First-principles data

| Compound | Symmetry | System | Method | Remark | Result | experiment |
|---|---|---|---|---|---|---|
| Bi12SiO20 | I23 | Eu on Bi's site | r2SCAN with HSE06 band edges | - | (-/0) charge transition level above the VBM 2.37 eV; (-/0) charge transition level below the CBM 1.24 eV | - |
| S4SbV | C2/m, No. 12 | - | r2SCAN+rVV10 | - | energy cost of exfoliation per unit area (ΔE_exf) 17.9 meV/Å^2; E_exf per atom 65 meV atom⁻¹; single-layer ionisation potential 6.36 eV; χ (monolayer) 5.67 eV | - |
| double perovskite IrLa2O6Zn(001) | - | top layer 2 O, then ZnIr, from the bulk band edges | DFT (r2SCAN) | - | E_vac − E_CBM 4.6 eV | - |
| CCo2 | Pnnm, No. 58 | - | DFT (r2SCAN) | - | formation energy 0.3 eV/atom | formation enthalpy 16.7 kJ/mol (298 K) |
| CuFeMnS4(100) | P4122, No. 91 | top layer 2 S, then 2 Mn and, on the other side, top layer Cu2MnFeS4, then 2 S and 2 Fe | DFT (r2SCAN) | - | surface energy averaged over both terminations 0.70 J/m2; tensile surface stress averaged over both faces and all in-plane directions 0.3 N/m | - |
| alpha-quartz O2Si | P3221, No. 154 | F_i–Al_Si | hybrid DFT (HSE06) | Al_Si–F_i can rearrange into a lower defect | μ_spin(q = +1) 1 Bohr magnetons; μ_spin(q = -1) 1 Bohr magnetons; μ_spin(q = -2) 0 Bohr magnetons | - |
| CaNiO9P2V(100) | Pnma, No. 62 | top layer a half layer of O, then P, Ca, O, O, a half layer of O and V | r2SCAN+U | - | position of filled surface states above the valence band edge 0.97 eV; directionally averaged tensile surface stress 1.3 N/m | - |
| F4Ge | I4/mmm, No. 139 | - | r2SCAN+rVV10 | - | cell volume per atom 11 Å³ per atom | F4Ge (I-43m): volume 16.50 Å³/atom (diffraction) |